Simulation summary

Q: What does HSE06 give for ordered Sc3Al0.5Ga0.5Si2 [#12]?
A: The volume is 19 A^3/atom.

Task: estimate the rVV10 result for AlBr2 [C2/m] (remark: doubtful: it relaxed to a cell whose proportions differ from the given one's by over 8%).
Answer: volume 32 A^3/atom

Q: What does LAK give for BeBaSbH [#156]?
A: The volume is 22 A^3/atom.

Task: estimate the PBEsol result for SnNiAg2S4 [#42].
Answer: volume 21 A^3/atom

Task: estimate the PET-MAD-S 1.6 (machine-learned potential) result for BiO2 (bismuth dioxide) [#15].
Answer: volume 14 A^3/atom
When it is measured, the volume is 13.98 Å³/atom (diffraction).

Task: estimate the AM05 result for HfCd2O4 [#12].
Answer: volume 14 A^3/atom

Task: estimate the optB86b-vdW result for In2PdLaSi [#44].
Answer: volume 22 A^3/atom

Task: estimate the r2SCAN result for La2S2HF [#187].
Answer: volume 19 A^3/atom

Task: estimate the LDA result for Ga4In2PAs5 [#25] (uniaxially strained by -1.2% along [001]).
Answer: volume 23 A^3/atom

Task: estimate the LDA result for Cu3TaTi2 [#47].
Answer: volume 14 A^3/atom

Task: estimate the HSE06+D3(BJ) result for SnHfSe2Te2 [#12].
Answer: volume 26 A^3/atom

Task: estimate the GFN1-xTB (tight binding) result for ordered WTiS3.5Se0.5 [#156] (remark: doubtful: it relaxed to a cell whose proportions differ from the given one's by over 8%).
Answer: volume 17 A^3/atom

Task: estimate the HSE06 result for YNbO4 (yttrium niobate) [#13].
Answer: volume 12 A^3/atom
In the lab, YNbO4 (C2/c) shows a volume of 12.22 Å³/atom (diffraction).

Task: estimate the r2SCAN+SOC result for W2Ru3Ir3 [Amm2].
Answer: volume 14 A^3/atom

Q: What does r2SCAN+rVV10 give for CdLi2I4 [#121]?
A: The volume is 36 A^3/atom.

Q: What does r2SCAN+D3(BJ) give for Mo3TiS2Se6 [#156] (-3% (0001) biaxial strain)?
A: The volume is 19 A^3/atom.